WC predicts that orthorhombic MgZn₂S₂Te (Imm2) (-0.8% [100] uniaxial strain) has a theoretical direct band gap of 1.133 eV.
HSE06 gives monoclinic Rb₄HCl₂Br (P2/m) (-0.5% [100] uniaxial strain) a theoretical direct band gap of 4.682 eV, an elastic strain energy of 0.045 meV per atom and an applied uniaxial stress (σ > 0 for tension) of -0.079 GPa.
PBEsol predicts that hexagonal Na₂TiF₆ (P6̄2m) has a ΔEf of -3.04 eV atom⁻¹.
mBEEF gives orthorhombic Hf₄Nb₄AlIn (Cmmm) an electronic DOS in a window of about ±0.2 eV centered on the Fermi energy of 0.910 states/eV per atom.
MS1 gives AuInTe2 (I-42d) a ΔEf of -0.27 eV atom⁻¹.
WC predicts that orthorhombic Ba₂SrZn (Cmm2) has an electronic DOS in a window of about ±0.4 eV centered on the Fermi energy of 1.196 states/eV per atom.
HSE06 predicts that rhombohedral KH (R3m) has a theoretical direct band gap of 4.551 eV.
r²SCAN gives cubic MnRhCoSi (F4̄3m) a ΔEf of -0.61 eV atom⁻¹.
OFR2 gives KCuSe (Cmcm) an atomic volume of 26.6 Å^3/atom. As measured, KCuSe (P63/mmc) has a volume of 24.06 Å³/atom (diffraction).
PBEsol+DMFT gives trigonal Ti₂C (P3̄m1) a largest screened d-shell local moment in the paramagnetic phase of 0.117 μ_B, a max. instantaneous d moment of 1.561 μ_B and an effective mass enhancement of 1.132.
r²SCAN gives tetragonal PtS (shear strain of +2.25% between the [110] and [001] directions) a theoretical electronic band gap of 0.69 eV. In the lab, unstrained PtS (P42/mmc) shows a band gap of 0.64 eV (thermal gap).
r²SCAN gives orthorhombic InGaB₂As₄ (Amm2) a theoretical electronic band gap of 0.26 eV.
WC gives Sn3AsO4F3 (R3) an effective mass of electrons of 0.89 mₑ.
r2SCAN+rVV10 predicts that tetragonal BaSrTa₂O₆ (P4/mmm) has a ΔEf of -3.20 eV atom⁻¹.
PBEsol gives orthorhombic SiO₂ (Ibam) (remark: without LO-TO splitting) a maximum zone-center phonon frequency (no LO-TO splitting) of 1196 cm⁻¹. As measured, SiO2 (rutile (stishovite), P42/mnm) has a highest zone-centre phonon of 967 cm⁻¹ (Raman scattering).
r²SCAN predicts that lithium niobate-type TiFeO₃ has an atomic volume of 10.3 Å^3/atom. As measured, TiFeO3 (R-3) has a volume of 10.53 Å³/atom (diffraction).
PBEsol predicts that trigonal SrMg₂F₆ (P3̄1m) has an elastic stiffness c33 of 89.46 GPa, an elastic stiffness c44 of 42.96 GPa, a Poisson's ratio νH in the Hill approximation of 0.303, an aggregate compressional wave velocity VP of 5.842 km s⁻¹, a transverse elastic wave velocity in the polycrystal of 3.105 km s⁻¹ and a Debye characteristic temperature from elastic data of 432.7 K.
vdW-DF3-opt2 predicts that cubic Sr₃GaO (Pm3̄m) has an electronic DOS in a window of about ±0.2 eV centered on the Fermi energy of 1.024 states/eV per atom.
HSE06 gives trigonal MgCd₂O₃ (P3̄m1) a theoretical direct band gap of 2.063 eV.
PBEsol predicts that orthorhombic HfTi₂Si₆ (C222) has an electronic DOS in a window of about ±0.2 eV centered on the Fermi energy of 0.402 states/eV per atom, a G_VRH of 116.1 GPa, a modulus of elasticity (Hill average) of 277.2 GPa, a Poisson's ratio νH in the Hill approximation of 0.194, an aggregate compressional wave velocity VP of 7.369 km s⁻¹ and a transverse elastic wave velocity in the polycrystal of 4.542 km s⁻¹.
PBEsol predicts that orthorhombic MgTaPt₂ (Pmm2) has an atomic volume of 15.9 Å^3/atom.
PET-OMat-S (machine-learned potential) predicts that tetragonal SrLa₂Ga₃ (P4/mmm) has an atomic volume of 27.9 Å^3/atom.
HSE06 predicts that BaSrMgB2S6 (Cm) has a theoretical direct band gap of 2.682 eV.
PBEsol predicts that tetragonal Y₃Fe₂Cd (P4/mmm) (at the lattice parameters of Y₃Fe₂Zn) (remark: without LO-TO splitting) has a maximum zone-center phonon frequency (no LO-TO splitting) of 197 cm⁻¹.